Calculated properties

r2SCAN+D4 predicts that Cs2ZnSn3Se8 (P212121) has a formation enthalpy of -0.80 eV/atom.
optB88-vdW predicts that B2 ScRu (Pm-3m) has an atomic volume of 16.4 Å³ per atom. When ScRu (Pm-3m) is measured, the volume is 16.43 Å³/atom (diffraction).
revPBE predicts that L12 YPd3 has an atomic volume of 18.0 Å³ per atom. Measurements on it find a volume of 16.89 Å³/atom (diffraction).
HSEsol predicts that BaNiF4 (Cmc21) has an a-axis length of 4.105 Å, a b-axis lattice constant of 14.407 Å and a c of 5.760 Å. In the lab, it shows a = 4.14 Å (on the paper's own axes).
DFT-r2SCAN gives Co2Al5 (P63/mmc) a transverse elastic wave velocity of 4.63 km s⁻¹ and a Debye temp. of 640 K. In experiments on it, the Debye temperature is 601 K (single crystal, calorimetric, relaxation calorimetry).
PBE+D3 predicts that cubic perovskite BaZrO3 has a C33 of 308 GPa, a C44 of 85.1 GPa and a C66 of 85.1 GPa.
BLYP gives body-centered cubic Ag3PO4 a calculated minimum direct band gap of 0.35 eV.
r2SCAN0 gives MnPS3 (C2/m) a formation enthalpy of -0.80 eV/atom.
DFT-PBEsol predicts that Hg3Se2Br2 (C2/m) has a formation enthalpy of -0.35 eV/atom.
vdW-DF-cx predicts that CoF2 (P42/mnm) has an atomic volume of 11.5 Å³ per atom. As measured, it has a volume of 11.69 Å³/atom (diffraction).
DFT-HSE06 predicts that 1:2 ordered perovskite Ba3MgTa2O9 has a static dielectric constant κ of 29.0. As measured, it has a static permittivity of 25 (ceramic, at 10.5 GHz).
r2SCAN+D3 predicts that CdCl2 (R-3m) (remark: without LO-TO splitting) has an ω_max(Γ) of 232 1/cm.
DFT-r2SCAN predicts that α-BiB3O6 (C2) has an a-axis length of 7.090 Å, a b-axis lattice constant of 5.077 Å, a c of 6.545 Å and an interaxial angle β of 105.25 degrees. In the lab, it shows a = 7.12, b = 4.995, c = 6.508 Å (four-circle X-ray diffraction, on the paper's own axes).
DFT-PBE gives Pd3P2S8 (P-3m1) an a-axis length of 7.255 Å and a c of 7.619 Å. Experimentally, Pd3P2S8 (P-3m1) has a = 6.836, c = 7.239 Å (diffraction).
optB86b-vdW predicts that Fe2BP3O12 (P63/m) has a spin moment of iron of 3.75 μB.
DFT-HSE06 predicts that fcc Ir has an a-axis length of 3.825 Å. Measurements on it find a = 3.84 Å.
DFT-r2SCAN gives CaC2-type BaO2 (after r2SCAN+rVV10 structural relaxation) a high-frequency relative permittivity of 3.38.
DFT-PBEsol gives α-CsCl (Pm-3m) (on the r2SCAN+rVV10 structure) (remark: on the structure from r²SCAN+rVV10, of the electrons alone, at long wavelengths) a RI of 1.72 and a birefringence magnitude of 0.000. As measured, it has a refractive index of 1.6418 (at 589 nm).
MS2 predicts that NaB3O5 (P21/c) has an a-axis length of 8.988 Å, a b-axis lattice constant of 11.028 Å, a c of 12.039 Å and an interaxial angle β of 90.30 degrees.
B3LYP predicts that TbVO4 (I41/amd) has an incompressibility of 132 GPa. As measured, it has a bulk modulus of 122 GPa (zircon, powder, 300 K, high-pressure synchrotron XRD).
DFT-r2SCAN gives potassium blue bronze (K3Mo10O30) a cohesive energy per atom of 5.49 eV/atom.
vdW-DF-cx predicts that Sc5Ge3 (P63/mcm) has an a-axis length of 7.885 Å and a c of 5.824 Å. In experiments on it, a = 7.939, c = 5.883 Å (Mn5Si3 type, x-ray diffraction).
rVV10 predicts that rock-salt NaCl (Fm-3m) has a formation enthalpy of -2.02 eV/atom. In experiments on it, the formation enthalpy is -411 kJ/mol (298 K, thermochemical table).
vdW-DF2 predicts that vacancy-ordered double perovskite Cs2SnBr6 has an atomic volume of 38.7 Å³ per atom.
DD-RSH-CAM with r2SCAN's spin-orbit coupling predicts that α-InCl (r2SCAN-optimized structure) has a calculated electronic band gap of 3.09 eV.
BEEF-vdW gives NiSO4·H2O (C2/c) an aggregate shear modulus of 31.7 GPa, a polycrystalline Young's modulus E of 80.6 GPa, a Poisson coefficient ν in the isotropic approximation of 0.271, a C11 of 135 GPa, a C12 of 58.0 GPa and a C13 of 32.3 GPa.
r2SCAN0 gives Ba3Sr2Ti5O15 (C2/m) a high-frequency relative permittivity of 5.01.
r2SCAN with independent particles and HSE06's gap, at long wavelengths predicts that fluorite-type SrF2 (r2SCAN-optimized structure) has a RI of 1.46 and a birefringence magnitude of 0.000. In the lab, it shows a refractive index of 1.4209 (at 3800 nm).
vdW-DF2 gives ZrSiO4 (I41/amd) a C33 of 413 GPa, a C44 of 98.2 GPa and a C66 of 46.6 GPa. In experiments on it, the C33 is 489.3 GPa (zircon, single crystal, 298 K, nonmetamict), the C44 is 113.6 GPa (zircon, single crystal, set iii of three) and the C66 is 48.5 GPa (zircon, single crystal, set iii of three).
B3LYP gives cubic BAs (F-43m) (remark: of the electrons alone, at long wavelengths) a RI of 2.97 and a birefringence magnitude of 0.000. In experiments on it, the refractive index is 3.04 (zincblende, at 908 nm).
RPBE predicts that Li2SO4·H2O (P21) has a high-frequency relative permittivity of 2.14.
r2SCAN+rVV10 with independent particles and HSE06's gap, where absorption reaches 1 per μm predicts that tetragonal TlS (I4/mcm) (on the r2SCAN+rVV10 structure) (remark: by direct transitions alone, 0.76 eV above the indirect gap) has a calculated opt. band gap of 1.83 eV. Measurements on it find a band gap of 0.9 eV.